DFT results

Hg3S2 (space group C2/m) was studied in HSE06+D3, where its formation energy per atom equals -0.2 eV/atom.
HoPaO4 (space group P4/mmm) was studied in DFT-r2SCAN, where its formation energy per atom equals -4.0 eV/atom.
Within r2SCAN+U, Y3Mn2As2F7 (space group Immm) is found to have a formation energy per atom of -3.2 eV/atom.
Within DFT-r2SCAN, HBO2 (space group R3) is found to have a formation energy per atom of -2.0 eV/atom. Experimentally, HBO2 (orthorhombic, HBO2-III, Pnma) has a formation enthalpy of -789 kJ/mol (298.15 K).
Li2MnSiS4 (space group I-4) was studied in DFT-r2SCAN, where its formation energy per atom equals -1.2 eV/atom.
Within DFT-r2SCAN, Ti2Fe3Si (space group R-3m) is found to have a formation energy per atom of -0.5 eV/atom. As measured, Ti2Fe3Si (alloy, P63/mmc) has a formation enthalpy of -335.4 kJ/mol (isoperibolic calorimetry).
Within HSEsol, Li2CdGeS4 (space group Pmn21) is found to have a formation energy per atom of -1.0 eV/atom.
Within DFT-r2SCAN, FeCo3Ge2 (space group Immm) is found to have a formation energy per atom of -0.1 eV/atom.
Within rev-vdW-DF2, BS2ClF6 (space group P1) is found to have a formation energy per atom of -1.8 eV/atom.
CsFe2P2 (space group I4/mmm) was studied in r2SCAN+rVV10, where its formation energy per atom equals -0.5 eV/atom.
Within r2SCAN+U, Lu7Cr5O18 (space group P21/c) is found to have a formation energy per atom of -3.3 eV/atom.
Within DFT-r2SCAN, TaCo2Al5 (space group I4/mmm) is found to have a formation energy per atom of -0.4 eV/atom.
Lu2VO5 (space group C2/m) was studied in DFT-r2SCAN, where its formation energy per atom equals -3.4 eV/atom.
Within DFT-r2SCAN, CsCaCo2O6 (space group Fm-3m) is found to have a formation energy per atom of -1.2 eV/atom.
HgAu2O2 (space group C2/c) was studied in r2SCAN+rVV10, where its formation energy per atom equals -0.1 eV/atom.
Au2O(PO4) (space group P-1) was studied in r2SCAN+rVV10, where its formation energy per atom equals -1.1 eV/atom.